First-principles data

## monoclinic HfSn₃SSe₇ (space group Cm), +1% uniaxial strain parallel to [010]
DFT-r2SCAN results
calculated smallest direct gap: 0.671 eV

## CsCl-type CsBr (space group Pm-3m), -2.4% biaxial strain in the (110) plane
DFT-PBEsol results
calculated smallest direct gap: 4.490 eV
expt.: unstrained CsBr (Pm-3m): band gap 7.3 eV

## tetragonal AlB₄N₅ (space group I-4), +3% uniaxial strain parallel to [001]
DD-r2SCANH results
calculated smallest direct gap: 6.588 eV

## C5H5BrNO4Re (space group P-1), at 3 GPa
CAM-B3LYP results
calculated smallest direct gap: 7.102 eV

## rhombohedral Zn₃Pb₂S₅ (space group R3m), pressure: 4.5 GPa
DFT-HSE06 results
calculated smallest direct gap: 1.623 eV

## triclinic C₁₈H₁₀S₄ (space group P-1), pressure: 4 GPa
PBEsol+D3(BJ) results
calculated smallest direct gap: 0.704 eV

## monoclinic AlCdAgTe₃ (space group Cm), +1.6% biaxial strain parallel to (001)
DFT-HSE06 results
calculated smallest direct gap: 1.256 eV
energy relative to the unstrained cell: 2.924 meV/atom
mean in-plane stress, positive in tension: 0.905 GPa

## tetragonal Mg₃BN₃ (space group P4/mmm), -2% biaxial strain parallel to (001)
HSE12s results
calculated smallest direct gap: 1.839 eV
median energy of the optical transitions: 9.473 eV